{"compound": "Mn3N", "space_group": "P-4m2", "method": "r²SCAN", "largest site-resolved magnetic moment [μ_B]": 3.36, "spontaneous magnetization [T]": 0.00, "abs((N_↑ − N_↓)/(N_↑ + N_↓)) at E_F [%]": 0.00, "FM stabilisation energy against the most favourable competing order [meV per magnetic atom]": -222}
{"compound": "Fe8Rh3Pd", "space_group": "Immm, #71", "method": "r²SCAN", "largest site-resolved magnetic moment [μ_B]": 3.27, "spontaneous magnetization [T]": 2.06, "abs((N_↑ − N_↓)/(N_↑ + N_↓)) at E_F [%]": 62, "FM stabilisation energy against the most favourable competing order [meV per magnetic atom]": 176}
{"compound": "CrAs", "space_group": "P63/mmc", "method": "r²SCAN", "largest site-resolved magnetic moment [μ_B]": 2.83, "spontaneous magnetization [T]": 0.00, "abs((N_↑ − N_↓)/(N_↑ + N_↓)) at E_F [%]": 0.00, "FM stabilisation energy against the most favourable competing order [meV per magnetic atom]": -25, "measured": "CrAs (MnP type, Pnma): ordered moment = 1.67 μB (for Cr, double helix); CrAs (zincblende, F-43m): saturation magnetisation = 0.704 T"}
{"compound": "Ti3B", "space_group": "Cmcm, #63", "method": "r²SCAN", "largest site-resolved magnetic moment [μ_B]": 0.35, "spontaneous magnetization [T]": 0.00, "abs((N_↑ − N_↓)/(N_↑ + N_↓)) at E_F [%]": 0.00, "FM stabilisation energy against the most favourable competing order [meV per magnetic atom]": -11.7}
{"compound": "In2W2O5", "space_group": "C2/m, #12", "method": "r²SCAN", "largest site-resolved magnetic moment [μ_B]": 0.09, "spontaneous magnetization [T]": 0.01, "abs((N_↑ − N_↓)/(N_↑ + N_↓)) at E_F [%]": 67}
{"compound": "Ti5Mn2In3", "space_group": "P4/mmm, #123", "method": "r²SCAN", "largest site-resolved magnetic moment [μ_B]": 2.50, "spontaneous magnetization [T]": 0.00, "abs((N_↑ − N_↓)/(N_↑ + N_↓)) at E_F [%]": 0.00, "FM stabilisation energy against the most favourable competing order [meV per magnetic atom]": -6}
{"compound": "LiFe3Ni3SiP3", "space_group": "P-6m2", "method": "r²SCAN", "largest site-resolved magnetic moment [μ_B]": 2.26, "spontaneous magnetization [T]": 0.00, "abs((N_↑ − N_↓)/(N_↑ + N_↓)) at E_F [%]": 0.00, "FM stabilisation energy against the most favourable competing order [meV per magnetic atom]": -44}
{"compound": "NiCrF7", "space_group": "I4/m, #87", "method": "r²SCAN+U+rVV10", "remark": "the magnetic order is undecided", "largest site-resolved magnetic moment [μ_B]": 1.44, "spontaneous magnetization [T]": 0.34, "abs((N_↑ − N_↓)/(N_↑ + N_↓)) at E_F [%]": 100, "FM stabilisation energy against the most favourable competing order [meV per magnetic atom]": 0.6}
{"compound": "Cu2MnCl4", "space_group": "I-42m, #121", "method": "HSE", "remark": "the magnetic order is undecided", "largest site-resolved magnetic moment [μ_B]": 4.36, "spontaneous magnetization [T]": 0.35, "FM stabilisation energy against the most favourable competing order [meV per magnetic atom]": 0.0}
{"compound": "Fe3As2", "space_group": "P-6m2, #187", "method": "r²SCAN+rVV10", "largest site-resolved magnetic moment [μ_B]": 2.80, "spontaneous magnetization [T]": 1.25, "abs((N_↑ − N_↓)/(N_↑ + N_↓)) at E_F [%]": 40, "FM stabilisation energy against the most favourable competing order [meV per magnetic atom]": 34.6}
{"compound": "Fe3TiO6", "space_group": "Pna21", "method": "r²SCAN+U", "largest site-resolved magnetic moment [μ_B]": 3.81, "spontaneous magnetization [T]": 0.00, "FM stabilisation energy against the most favourable competing order [meV per magnetic atom]": -156.5}
{"compound": "Co3F10", "space_group": "P21", "method": "r²SCAN+U", "largest site-resolved magnetic moment [μ_B]": 3.27, "spontaneous magnetization [T]": 0.00, "FM stabilisation energy against the most favourable competing order [meV per magnetic atom]": -129}
{"compound": "MnVBO4", "space_group": "Pnma, #62", "method": "r²SCAN+U", "largest site-resolved magnetic moment [μ_B]": 4.17, "spontaneous magnetization [T]": 0.00, "FM stabilisation energy against the most favourable competing order [meV per magnetic atom]": -24}
{"compound": "Cr2Ru3Al", "space_group": "P-3m1, #164", "method": "r²SCAN", "largest site-resolved magnetic moment [μ_B]": 2.15, "spontaneous magnetization [T]": 0.00, "abs((N_↑ − N_↓)/(N_↑ + N_↓)) at E_F [%]": 0.00, "FM stabilisation energy against the most favourable competing order [meV per magnetic atom]": -64}
{"compound": "Cr2W2O9", "space_group": "R-3c", "method": "r²SCAN", "largest site-resolved magnetic moment [μ_B]": 2.31, "spontaneous magnetization [T]": 0.00, "FM stabilisation energy against the most favourable competing order [meV per magnetic atom]": -95}
{"compound": "YFeSiO5", "space_group": "C2/c", "method": "r²SCAN", "largest site-resolved magnetic moment [μ_B]": 3.71, "spontaneous magnetization [T]": 0.00, "FM stabilisation energy against the most favourable competing order [meV per magnetic atom]": -198}
{"compound": "MoNi4P", "space_group": "P21/m, #11", "method": "r²SCAN", "remark": "the magnetic order is undecided", "largest site-resolved magnetic moment [μ_B]": 0.84, "spontaneous magnetization [T]": 0.26, "abs((N_↑ − N_↓)/(N_↑ + N_↓)) at E_F [%]": 48, "FM stabilisation energy against the most favourable competing order [meV per magnetic atom]": 0.0}
{"compound": "CoTiW2S6", "space_group": "P-62m, #189", "method": "r²SCAN+rVV10", "largest site-resolved magnetic moment [μ_B]": 2.33, "spontaneous magnetization [T]": 0.20, "abs((N_↑ − N_↓)/(N_↑ + N_↓)) at E_F [%]": 72, "FM stabilisation energy against the most favourable competing order [meV per magnetic atom]": 7}
{"compound": "SrCoMoN3", "space_group": "Cc, #9", "method": "r²SCAN+rVV10", "largest site-resolved magnetic moment [μ_B]": 1.63, "spontaneous magnetization [T]": 0.00, "FM stabilisation energy against the most favourable competing order [meV per magnetic atom]": -60}
{"compound": "D019 Fe3Ge", "method": "r²SCAN", "largest site-resolved magnetic moment [μ_B]": 2.66, "spontaneous magnetization [T]": 1.81, "abs((N_↑ − N_↓)/(N_↑ + N_↓)) at E_F [%]": 25, "FM stabilisation energy against the most favourable competing order [meV per magnetic atom]": 66, "measured": "ordered moment = 2 μB (hexagonal kagome, Mn3Sn type, for Fe), saturation moment per atom = 1.65 μB (ε (hexagonal))"}
{"compound": "NiFeInO4", "space_group": "R3m, #160", "method": "r²SCAN+U", "largest site-resolved magnetic moment [μ_B]": 3.76, "spontaneous magnetization [T]": 0.00, "FM stabilisation energy against the most favourable competing order [meV per magnetic atom]": -133.1, "measured": "NiFeInO4 (Fd-3m): saturation moment per atom = 0.357 μB (slowly cooled from 1400 C)"}
{"compound": "Mg2WFe", "space_group": "F-43m, #216", "method": "r²SCAN", "largest site-resolved magnetic moment [μ_B]": 2.39, "spontaneous magnetization [T]": 0.00, "abs((N_↑ − N_↓)/(N_↑ + N_↓)) at E_F [%]": 0.00}
{"compound": "Mn2Au2O5", "space_group": "P2/m, #10", "method": "r²SCAN+U", "largest site-resolved magnetic moment [μ_B]": 3.40, "spontaneous magnetization [T]": 0.76, "abs((N_↑ − N_↓)/(N_↑ + N_↓)) at E_F [%]": 69, "FM stabilisation energy against the most favourable competing order [meV per magnetic atom]": 12}
{"compound": "NiCo2SnO6", "space_group": "Pc, #7", "method": "r²SCAN+U+rVV10", "largest site-resolved magnetic moment [μ_B]": 1.64, "spontaneous magnetization [T]": 0.25, "FM stabilisation energy against the most favourable competing order [meV per magnetic atom]": 19}